formula	space group	system	theory	remark	result	observed
V2Fe4ZnSi	P4/mmm, No. 123	(1 1 3) surface	r2SCAN	-	surface energy σ 2.40 J/m2	-
SiTeSe	P4_2/nmc, No. 137	-	r2SCAN+rVV10	-	net spin moment 0.00 μ_B/atom	-
TaNb2O5	P-1, No. 2	-	r2SCAN	-	ΔEf -2.72 eV per atom	-
ZrTiVO6	P21/c	-	r2SCAN+U	the magnetic order is undecided	largest atomic magnetic moment 0.77 Bohr magnetons; magnetization 0.12 T; energy gain of the FM state over the most stable alternative spin configuration 0.0 meV per magnetic atom	-
TaW4C5	Amm2, No. 38	-	the RPA on the bulk modulus (on r2SCAN's orbitals)	-	B_RPA 379 GPa	-
double perovskite Ba2CaIrO6	-	-	r2SCAN	-	V/N 14.7 Å^3/atom	volume = 14.63 Å³/atom (298 K, diffraction)
LaGeP2	P-1, No. 2	-	r2SCAN+rVV10	-	ρ 5.13 g/cm^3; signed distance to the hull of all other phases (positive above) 105 meV atom⁻¹; atomisation energy per atom 4.71 eV per atom; total density of states (TDOS) at EF 0.04 per eV per atom	-
MnSnVO6	P2/c, No. 13	-	HSE06+D3	-	ΔEf -2.00 eV per atom	-
CaY2Ag2O5	P21/m	-	r2SCAN	-	ρ 5.35 g/cm^3; signed distance to the hull of all other phases (positive above) 8 meV atom⁻¹; atomisation energy per atom 5.65 eV per atom	-
Zr2FeZn	Fm-3m, No. 225	-	PBEsol	-	bulk elastic modulus 132 GPa	-
MoCo	P4/mmm, No. 123	double counting: fixed, bands: r2scan, kelvin: 600	r2SCAN+DMFT at 600 K with a fixed double counting, paramagnetic	-	paramagnetic DMFT band gap 0.0 eV; ratio of the DMFT effective mass to the band mass 1.30; Sommerfeld constant per formula unit calculated within DMFT 3.4 mJ/(mol K²); largest screened local moment along one axis from paramagnetic DMFT 0.17 Bohr magnetons; largest equal-time local moment ⟨m_z²⟩^(1/2) from dynamical mean-field theory (DMFT) 1.75 Bohr magnetons	-
B2As	Fddd, No. 70	-	HSE06	-	calculated direct band gap 2.39 eV	-
Hf2TiN4	P4_122, No. 91	-	r2SCAN	-	V/N 12.4 Å^3/atom	-
LuMnO3	Pnma	-	HSE06	-	calculated direct band gap 2.85 eV	LuMnO3 (P63cm): smallest direct gap = 1.5 eV (film, direct Tauc plot)
HgInBiTe	Cmmm	(110) surface	r2SCAN+rVV10	-	surface energy σ 0.10 J/m2	-
BiTa2S7	P2_1/m, No. 11	-	r2SCAN+rVV10	-	ΔEf -0.80 eV per atom	-
AlRhO3	R-3, No. 148	-	r2SCAN	-	net spin moment 0.00 μ_B/atom	-
K4Na2Hg3PbSn2	Cmcm	-	r2SCAN+rVV10	-	ΔEf -0.27 eV per atom	-
MgFe7V4O16	P2/m	-	r2SCAN	-	net spin moment 0.21 μ_B/atom	-
LiCdBi	F-43m, No. 216	(1 1 0) surface	r2SCAN+D4	-	VBM depth below vacuum 4.39 eV	-
antiperovskite Mn3HgN	Pm-3m, No. 221	-	r2SCAN	-	ΔEf -0.33 eV per atom	-
Cu2TaIr3S8	I-42m, No. 121	-	HSE06	-	V/N 17.3 Å^3/atom	-
MnFe4In5O15	Cmcm, No. 63	-	r2SCAN+U+rVV10	-	ΔEf -1.85 eV per atom	-
BeMoN2	R3m, No. 160	-	r2SCAN	-	calculated VBM–CBM gap 1.20 eV	-
K5Ag6TbCu2F32	P2, No. 3	start: r²SCAN	GW (G0W0@r2SCAN)	4f levels left out	calculated VBM–CBM gap 5.65 eV	-
In2MoO5	Cc, No. 9	-	r2SCAN+U	-	V/N 12.8 Å^3/atom	-
YBiO	P4/nmm, No. 129	-	r2SCAN+rVV10	-	ΔEf -2.45 eV per atom	-
Ca3SiSe5	P2_1, No. 4	-	r2SCAN	-	ρ 3.49 g/cm^3; signed distance to the hull of all other phases (positive above) 80 meV atom⁻¹; atomisation energy per atom 4.26 eV per atom	-
RbInGeCl6	Pc, No. 7	-	r2SCAN	-	V/N 31.0 Å^3/atom	-
U3Si	C2/m, No. 12	-	r2SCAN	-	G-modulus 69 GPa; Young's modulus of elasticity 175 GPa	U3Si (D0c type, I4/mcm): Young's modulus = 153.96 GPa
Co2NiSi	I-4m2, No. 119	-	r2SCAN	-	net spin moment 0.68 μ_B/atom	-
RbPbCl3	Cmcm, No. 63	-	r2SCAN+rVV10	-	net spin moment 0.00 μ_B/atom	-